Q: What does r²SCAN give for In4BP5 (Cm) (under biaxial strain of +2% in the (001) plane)?
A: The cell volume per atom is 22.9 Å³/atom.

Task: estimate the GFN1-xTB (tight binding) result for GeSi3 (C2/m) (at 2 GPa).
Answer: cell volume per atom 22.0 Å³/atom

Q: What does LDA give for WS2 (P63/mmc) (-1% biaxial strain in the (0001) plane)?
A: The cell volume per atom is 16.8 Å³/atom.
Measurements on unstrained WS2 (P63/mmc) find a volume of 17.68 Å³/atom (diffraction).

Task: estimate the PBEsol result for BaSnO2S (P4/mmm).
Answer: cell volume per atom 17.8 Å³/atom

Q: What does PBEsol give for Zr2TiGeO8 (Cm)?
A: The cell volume per atom is 13.0 Å³/atom.

Task: estimate the r2SCAN+rVV10 result for Li2PtH4 (I4/mmm).
Answer: cell volume per atom 9.3 Å³/atom

Task: estimate the r²SCAN result for HfZr2TiO8 (Cm).
Answer: cell volume per atom 13.5 Å³/atom

Q: What does r²SCAN give for ZrTaTi2Si4 (Pmmm)?
A: The cell volume per atom is 15.7 Å³/atom.